Computed values

Q: What does PBEsol give for PdIn (#221) (pressurized to 9 GPa)?
A: The V/N is 16.2 Å^3/atom.

Task: estimate the PBEsol result for AuAlTe2 (R-3m).
Answer: density of states N(E) averaged over approximately EF ± 0.2 eV 0.454 states/eV per atom and mean carrier speed at the Fermi energy 7.129 10⁵ m/s

Task: estimate the MACE-MPA-0 (machine-learned potential) result for MgAl2S4 (#227) (+1% biaxial (001) strain at constant perpendicular cell length).
Answer: energy relative to the unstrained structure 2.131 meV atom⁻¹ and mean in-plane normal stress in the tension-positive convention 1.733 GPa

Task: estimate the PBE result for TaV3C4 (#65).
Answer: E_f -0.50 eV/atom

Q: What does PET-OMAD-S (machine-learned potential) give for TaMoGe2Si2 (#8)?
A: The V/N is 14.6 Å^3/atom.

Q: What does HSE06@PBE give for ZnHgI4 (#115) (under biaxial strain of +2.4% in the (001) plane)?
A: The calculated E_gap is 2.40 eV.

Task: estimate the PET-OMat-S (machine-learned potential) result for NaZnAs (#129).
Answer: K0 34 GPa

Task: estimate the SevenNet-0 (machine-learned potential) result for TaNbN (#129) (uniaxially strained by -0.8% along [110]).
Answer: V/N 13.4 Å^3/atom

Task: estimate the HSE06@PBE result for B6N5P (R32) (at 1 GPa).
Answer: calculated Eg (direct) 2.771 eV

Q: What does PBEsol give for CrNiAs (#189) (under biaxial strain of -2.4% in the (0001) plane)?
A: The V/N is 12.5 Å^3/atom.
When unstrained CrNiAs (P-62m) is measured, the volume is 13.09 Å³/atom (diffraction).

Q: What does PBEsol give for rock-salt RbH (#225) (under biaxial strain of -1% in the (001) plane)?
A: The V/N is 25.3 Å^3/atom.
Experiment gives unstrained RbH (Fm-3m) a volume of 27.50 Å³/atom (diffraction).

Q: What does SevenNet-0 (machine-learned potential) give for Mg2SnGeO6 (R3) (+2% uniaxial strain along [11-20])?
A: The V/N is 11.0 Å^3/atom.

Task: estimate the PET-OMat-S (machine-learned potential) result for BeSc2P2Te (#187) (remark: doubtful: the cell is unstable against strain in DFT).
Answer: single-crystal elastic constant C11 81.37 GPa, single-crystal elastic constant C12 37.17 GPa, single-crystal elastic constant C13 46.70 GPa, single-crystal elastic constant C33 123.4 GPa and single-crystal elastic constant C44 -5.12 GPa

Task: estimate the PBE+U result for LiCo3Al2O8 (#160).
Answer: E_f -2.22 eV/atom

Q: What does r2SCAN give for NaLiY2S4 (Cm)?
A: The E_f is -2.13 eV/atom.

Task: estimate the LDA result for InAl2F9 (#123) (pressurized to 3 GPa).
Answer: V/N 13.4 Å^3/atom

Task: estimate the PBE result for Cd4HfSnO8 (#10) (under biaxial strain of +0.5% in the (010) plane).
Answer: calculated E_gap 0.82 eV

Task: estimate the WC result for SrMn4O8 (#166).
Answer: density of states N(E) averaged over approximately EF ± 0.4 eV 0.391 states/eV per atom, spin polarisation near the Fermi level -98.83 % and maximum local spin moment 2.348 Bohr magnetons

Q: What does PBE give for AlAs (+1.5% [001]/[110] shear strain) (remark: doubtful)?
A: The conduction-band effective mass is 0.32 m₀.
Measurements on unstrained AlAs (F-43m) find an electron mass of 0.71 m_e (low temperature).

Q: What does PBEsol give for NaMoO2 (R-3m) (-1.2% biaxial strain in the (0001) plane)?
A: The calculated E_gap is 0.00 eV.

Task: estimate the RPBE result for BiSb3Se2Te4 (#8) (under biaxial strain of +1.6% in the (001) plane).
Answer: calculated Eg (direct) 0.246 eV

Q: What does rev-vdW-DF2 give for an ultrathin sheet of PdNb2Te6 (under an in-plane biaxial strain of +0.75%)?
A: The vacuum work function is 4.86 eV.

Task: estimate the PBE+D3(BJ) result for TaW2ReSe8 (Pmm2).
Answer: V/N 19.8 Å^3/atom

Task: estimate the HSE06+D3(BJ) result for InAlAsSb (#25).
Answer: calculated Eg (direct) 0.891 eV